Simulation summary

InZn2Sc3 (P4/mmm) was studied in PET-OMat-S (machine-learned potential), where its ΔEf equals -0.41 eV/atom.
Ca2TaTiO6 (R3) was studied in HSE06 (remark: doubtful: it includes the strain energy of another functional's geometry), where its ΔEf equals -3.10 eV/atom.
Within PBEsol, HgCd2MgTe4 (P3m1) (P3m1 ordered phase, 10% dissimilar pairs) is found to have a ΔEf of -0.43 eV/atom.
Within PET-MAD-S 1.6 (machine-learned potential), AlInLi2S2TeSe (P1) is found to have a ΔEf of -1.15 eV/atom.
Mo6InSi (P4/mmm) was studied in BLYP (remark: doubtful: it includes the strain energy of another functional's geometry), where its ΔEf equals 0.28 eV/atom.
Pd5Mn2Si (Pbam) was studied in MACE-MPA-0 (machine-learned potential) (remark: not the ground state), where its ΔEf equals -0.44 eV/atom.
Within HSE06, V3CAs (Cmcm) is found to have a ΔEf of -0.67 eV/atom.
Rh5Ta (Cmmm) was studied in r2SCAN+D3(BJ)-ATM, where its ΔEf equals -0.42 eV/atom.
Co2TiGe (P4_2/mmc) was studied in PBEsol, where its ΔEf equals -0.38 eV/atom. Experimentally, Co2TiGe (Fm-3m) has a formation enthalpy of -237.2 kJ/mol (powder, 298 K, high-temperature direct synthesis calorimetry).
Within HSE06, Li3MgRh4Zn4 (Cm) is found to have a ΔEf of -0.38 eV/atom.
Within N12, SnC (P6_3/mmc) (remark: doubtful: it includes the strain energy of another functional's geometry) is found to have a ΔEf of 1.29 eV/atom.
Within LDA, SnHf3 (Pm-3m) is found to have a ΔEf of -0.32 eV/atom.